r2SCAN meta-GGA gives trigonal Pb2CGe (space group No. 156) an average volume per atom of 25 A^3/atom.

DFT (PBE) predicts that tetragonal ZrNbN2 (space group No. 123) ((001) in-plane biaxial strain of +2.4%) has an average volume per atom of 12 A^3/atom.

DFT (PBEsol) predicts that PdNiGeSi (space group Pm) has an average volume per atom of 14 A^3/atom.

DFT (PBEsol) gives monoclinic Cd5HgSe3Te3 (space group No. 8) (uniaxial strain ε = +0.5% along [100]) an average volume per atom of 31 A^3/atom.

PBE+D3(BJ) gives monoclinic GaVTe4 (space group No. 10) an average volume per atom of 26 A^3/atom.

DFT (PBEsol) predicts that shandite Co3InSnS2 has an average volume per atom of 15 A^3/atom.

DFT-LDA predicts that CdMnTe2 (space group P4/mmm) (remark: not the ground state) has an average volume per atom of 25 A^3/atom.

PBEsol+D3 gives trigonal GaAl2As3 (space group No. 156) an average volume per atom of 23 A^3/atom.

MACE-MPA-0 (machine-learned potential) gives tetragonal Hf3NbO8 (space group No. 123) an average volume per atom of 11 A^3/atom.

DFT (PBEsol) gives 1T-palladium ditelluride an average volume per atom of 24 A^3/atom. Experimentally, PdTe2 (P-3m1) has a volume of 23.90 Å³/atom (113 K, diffraction).

DFT (PBEsol) predicts that tetragonal LaAlPb (space group No. 109) has an average volume per atom of 27 A^3/atom.

SevenNet-0 (machine-learned potential) gives orthorhombic HfZr2GeO8 (space group No. 21) an average volume per atom of 14 A^3/atom.

PBE+D3(BJ) predicts that 3R-MoS2 (space group R3m) (+2% uniaxial strain along [0001]) has an average volume per atom of 17 A^3/atom. In the lab, unstrained MoS2 (R3m) shows a volume of 17.68 Å³/atom (diffraction).

DFT (PBEsol) predicts that CaPbNb2O6 (space group P4mm) has an average volume per atom of 13 A^3/atom.

r2SCAN meta-GGA predicts that orthorhombic molybdenum digermanide (space group No. 62) (uniaxial strain ε = +2% along [001]) has an average volume per atom of 16 A^3/atom. Measurements on unstrained MoGe2 (Pnma) find a volume of 15.65 Å³/atom (diffraction).

DFT (PBE) gives tetragonal HfZrTiSiO8 (space group No. 119) ((001) in-plane biaxial strain of -0.8%) an average volume per atom of 12 A^3/atom.

DFT-LDA predicts that orthorhombic InGaAlAs3 (space group No. 44) has an average volume per atom of 24 A^3/atom.

MACE-MPA-0+D3(BJ) (machine-learned potential) gives monoclinic ordered Cd0.25Zn0.75Se0.5Te0.5 (space group No. 6) an average volume per atom of 27 A^3/atom.

MEAM (force field) predicts that cubic cobalt (space group No. 225) ((110) in-plane biaxial strain of +0.5%) has an average volume per atom of 11 A^3/atom. Experimentally, unstrained Co (Fm-3m) has a volume of 11.17 Å³/atom (diffraction).

DFT-LDA gives B1 aluminum nitride an average volume per atom of 8 A^3/atom. In experiments on AlN (P63mc), the volume is 10.43 Å³/atom (diffraction).

DFT (PBE) predicts that monoclinic ordered NaCl0.6I0.4 (space group No. 12) ((001) in-plane biaxial strain of +0.5%) has an average volume per atom of 28 A^3/atom.

DFT (PBE) gives trigonal titanium dioxide (space group No. 154) ((0001) in-plane biaxial strain of +1.6%) an average volume per atom of 20 A^3/atom. In the lab, unstrained TiO2 (P42/mnm) shows a volume of 10.39 Å³/atom (300 K, diffraction).

SevenNet-l3i5 (machine-learned potential) gives TaNbC (space group P3m1) (-1.5% biaxial strain in the (11-20) plane) an average volume per atom of 14 A^3/atom.

DFT (PBE) predicts that orthorhombic Nb3Mo2CN4 (space group No. 38) ((001) in-plane biaxial strain of +1.5%) has an average volume per atom of 11 A^3/atom.

DFT (PBE) predicts that tetragonal InLiO (space group No. 123) has an average volume per atom of 14 A^3/atom.

DFT (PBEsol) predicts that rhombohedral ordered Al1.5Ga0.5O3 (space group No. 146) has an average volume per atom of 9 A^3/atom.

DFT (PBEsol) predicts that Au4PbSiSb4 (space group Amm2) has an average volume per atom of 25 A^3/atom.

rigid-ion Morse (force field) gives tetragonal Sr3Ti2SnO9 (space group No. 123) an average volume per atom of 13 A^3/atom.

MACE-MPA-0 (machine-learned potential) predicts that cubic TiNi2Al (space group No. 225) has an average volume per atom of 13 A^3/atom.

PET-OMAD-S (machine-learned potential) predicts that monoclinic ordered Ni2Ge0.25Si0.75 (space group No. 6) has an average volume per atom of 11 A^3/atom.

rigid-ion Morse (force field) gives Zr3Ti2O10 (space group I4/mmm) (at 4.5 GPa) an average volume per atom of 10 A^3/atom.

PET-OMat-S (machine-learned potential) gives monoclinic Sn2GeC (space group No. 6) an average volume per atom of 22 A^3/atom.